| crystal | symmetry | case | functional | remark | result | experimental value |
|---|---|---|---|---|---|---|
| La₂LuFeO₆ | P4/mmm | P = 5 GPa | rVV10 | - | net magnetic moment 0.2 μB per atom | - |
| Nb2Mo2S5Se3 | P3m1 | - | r2SCAN+D3(BJ) | - | volume 20 Å³ per atom | - |
| CaGeV2O8 | C2/c | - | DFT (r2SCAN) | - | largest spin moment on one atom 0.000 μB | - |
| pyrite-type ruthenium disulphide | - | - | PET-OMAD-S+D3(BJ) (machine-learned potential) | - | lowest optical phonon at the zone centre (negative if imaginary) 179.7 cm⁻¹ | - |
| In2GaSe3 | C2/m | -1.5% biaxial strain in the (001) plane | PBE+D3(BJ) | - | longest distance from In to its first shell of neighbours 2.731 Å; strain normal to the (001) plane 3.348 % | - |
| Cu₆AsPO₈ | P23 | - | DFT (LDA) | doubtful: it includes the strain energy of another functional's geometry | formation energy -1.0 eV per atom | - |
| PrNi₂Si₂ | I4/mmm | - | DFT-PBE | doubtful | lattice constant a 4.056 Å | a = 4.043, c = 9.619 Å (diffraction) |
| BaFeO₃ | Pm-3m | antiferromagnetic order between adjacent (001) planes | DFT-PBEsol | - | density of states within about 0.4 eV of the Fermi level 0.270 states/eV per atom; largest spin moment on one atom 2.678 μB; energy relative to the ferromagnetic start 54.24 meV per Fe atom | - |
| Fe2SbO5 | I41/amd | - | SCAN | - | net magnetic moment 0.0 μB per atom | - |
| Pb₂SbVO₆ | Pmm2 | - | DFT-PBEsol | - | density of states within about 0.2 eV of the Fermi level 0.305 states/eV per atom; spin polarisation near the Fermi level 80.93 %; largest spin moment on one atom 1.128 μB | - |
| Zn4ZrSb2As2 | P4/mmm | -1.5% biaxial strain in the (001) plane | DFT-PBE | - | density of states within about 0.2 eV of the Fermi level 0.316 states/eV per atom; mean in-plane stress, positive in tension -1.778 GPa | - |
| Ga₃AlO₆ | R3 | biaxial ε∥ = +1.6%, (0001) plane | DFT (r2SCAN) | doubtful | energy relative to the unstrained cell 7.999 meV/atom | - |
| PdPtSi₂ | Pmn2₁ | - | MACE-MPA-0 (machine-learned potential) | - | formation energy -0.6 eV per atom | - |
| Sr₃ZrTi₂O₉ | P4/mmm | biaxial ε∥ = -1%, (110) plane | DFT (r2SCAN) | - | volume 13 Å³ per atom | - |
| wurtzite InP | P63mc | - | PBE+D3(BJ) | - | elastic Debye temperature 288.7 K | InP (zincblende, F-43m): Debye temperature 420 K (273 K, calorimetric) |
| CdZn₉ | Amm2 | - | DFT (r2SCAN) | doubtful: the k-mesh, or the interpolation on it, may be too coarse | density of states within about 0.2 eV of the Fermi level 0.223 states/eV per atom | - |